Simulation summary

DFT-HSE06 run on LaPt2ZnSi(100) (P4/nmm), 6.3 Å film (remark: doubtful: it includes the strain energy of another functional's geometry) finished: surface energy = 1.13 J/m²
MACE-MPA-0 (machine-learned potential) run on CaLa3In8 (R3m) finished: formation energy = -0.45 eV per atom
rMS-RPBEl run on TaMo2Si4 (Amm2) finished: density of states within about 0.4 eV of the Fermi level = 0.281 states/eV per atom
DFT (LDA) run on TaAu5 (C2/m) finished: density of states within about 0.2 eV of the Fermi level = 0.460 states/eV per atom
DFT-PBEsol run on B2CS (I-42d) finished: computed smallest direct gap = 1.172 eV
HSE06+D3(BJ) run on Co2AsTe2 (P63/mmc) finished: density of states within about 0.2 eV of the Fermi level = 0.228 states/eV per atom
DFT-r2SCAN run on Ag4Cu(100) (Cmcm), 4.0 Å film (remark: doubtful) finished: density of states within about 0.2 eV of the Fermi level = 0.394 states/eV per atom
DD-r2SCANH run on La2Zr2O7 pyrochlore finished: computed widest gap near the Fermi level = 6.424 eV, computed gap between filled and empty levels = 6.424 eV
DFT (LDA) run on MgBiO3 (R-3), (11-20) surface, 5.6 Å film finished: computed smallest direct gap = 1.593 eV
DFT-HSE06 run on Au2Cu13 (P-1), Li replacing Au, 1 in 4 finished: substitution energy = -0.12 eV
DFT-PBEsol run on TaWMo3N5 (P3m1), Hf replacing W, 1 in 4 finished: density of states within about 0.4 eV of the Fermi level = 0.452 states/eV per atom
PET-MAD-S 1.6 (machine-learned potential) run on ordered In1.5Ga1.5S4 (Imm2), neutral missing In atom (6-fold site), 28-atom cell, from the pure elements finished: formation energy = -0.20 eV
rev-vdW-DF2 run on ScZrGe(001) (P4/nmm), 7.5 Å film finished: work function = 3.29 eV
TASK run on MnFeAl2(100) (I-4m2), 3.6 Å film (remark: doubtful) finished: work function = 3.64 eV
DFT-HSE06 run on AlBNP (Pmc21), Ge replacing B, 1 in 8 (remark: doubtful: it includes the strain energy of another functional's geometry) finished: substitution energy = 2.48 eV
TPSS run on RuOs3Te4Se4 (C2/m) (remark: doubtful: it includes the strain energy of another functional's geometry) finished: formation energy = -0.08 eV per atom
DFT-PBEsol run on K2CuO2 (I4/mmm) finished: magnetic moment = 0.20 μB per atom
DFT-HSE06 run on InSb (P3m1), Ge substituting for Sb, 1 in 18 finished: computed widest gap near the Fermi level = 0.274 eV, computed gap between filled and empty levels = 0.000 eV; vs experimental value: undoped InSb (zinc blende, F-43m): band gap = 0.17 eV (300 K, FTIR transmittance)
DFT-HSE06 run on Ga3AlP2Sb2 (Amm2), neutral P vacancy (next to 4 Ga), 32-atom cell finished: computed gap between filled and empty levels = 0.000 eV
DFT-PBEsol run on Pb3Nb2O8 (R-3m) finished: electron effective mass = 1.43 electron masses
DFT-r2SCAN run on Ti2Ni (I4/mmm), (001) surface, 14.4 Å film finished: surface energy = 2.26 J/m²
HSEsol run on ordered Ba0.5Sr0.5Sn2O3 (Amm2) (remark: doubtful: it includes the strain energy of another functional's geometry) finished: energy of mixing from BaSn2O3 and SrSn2O3 in the Cmcm structure = -2.830 meV/atom
DFT-r2SCAN run on ordered Ag2Te0.5S2.5 (I4/m) finished: formation energy = -0.05 eV per atom
PET-OMat-S+D3(BJ) (machine-learned potential) run on MgHg2Se3 (Cm) finished: bulk modulus = 48 GPa
DFT-HSE06 run on Hf2MnRh, (110) film, about 9 Å thick finished: computed band gap = 0.00 eV
r2SCAN+rVV10 run on ordered Sn0.5Ge0.5S0.5Se1.5 (Cm), 2D form, 2 layers (remark: doubtful) finished: ionization energy = 5.96 eV
DFT-PBEsol run on Cu2CdGeS4 (I-42m), (100) surface, 13.6 Å film finished: ionization energy = 5.87 eV
r2SCAN+D3(BJ) run on Ta2CuS4 (P3m1), N replacing S (site 4 of 4), 1 in 16 finished: density of states within about 0.4 eV of the Fermi level = 0.362 states/eV per atom
SevenNet-0 (machine-learned potential) run on SrAc2S2H4 (I4/mmm), neutral S interstitial, 45-atom cell, from the pure elements finished: formation energy = -1.24 eV
DFT-r2SCAN run on Ca2PtPd (Fm-3m), Li replacing Pd, 1 in 8 finished: lattice constant a = 6.978 Å, mean distance from the doped site to its 8 nearest neighbours = 3.103 Å, change in volume per atom = 1.061 %
DFT-HSE06 run on CdSnAsSb(010) (Cc), 13.4 Å film (remark: doubtful: it includes the strain energy of another functional's geometry) finished: surface energy = 0.46 J/m²
DFT-r2SCAN run on ordered W0.5Mo0.5Al (P4mm) finished: formation energy = -0.19 eV per atom